First-principles data

1. NbBiC₂ (space group P6₃mc): r2SCAN+D3(BJ) average volume per atom 19.1 A^3/atom
2. AuBiZr2O6 (space group P4/mmm), at 3 GPa: DFT-PBE average volume per atom 13.8 A^3/atom
3. Ni2GeO4 (space group Fd-3m), -0.75% biaxial strain in the (001) plane: DFT-PBEsol average volume per atom 9.8 A^3/atom
4. TiZrSi₂ (space group Pmn2₁), under an applied pressure of 2.5 GPa: PET-OMat-S (machine-learned potential) average volume per atom 16.1 A^3/atom
5. TiPdGe2 (space group Pmn21): DFT-PBE average volume per atom 16.6 A^3/atom
6. Ni₂Co₃Si₁₀ (space group C2/m), uniaxial strain ε = -1% along [100]: DFT-r2SCAN average volume per atom 12.5 A^3/atom
7. CdZnCl4 (space group C2/m), +2.4% biaxial strain in the (100) plane: PBE+D3(BJ) average volume per atom 23.7 A^3/atom
8. ZrSiO₄ (space group P321): MACE-MPA-0 (machine-learned potential) average volume per atom 20.8 A^3/atom [experiment: ZrSiO4 (I41/amd): volume = 10.88 Å³/atom (diffraction)]
9. MoNb₂N₃ (space group P-6m2), uniaxial strain ε = +1.5% along [1-100]: MACE-MPA-0 (machine-learned potential) average volume per atom 10.7 A^3/atom
10. GaScN₂ (space group P3m1): SCAN average volume per atom 12.9 A^3/atom
11. In₃As₂Sb (space group I-4m2): TPSS average volume per atom 31.4 A^3/atom
12. ZnCd₅Te₆ (space group P3m1): bond-order (force field) average volume per atom 32.9 A^3/atom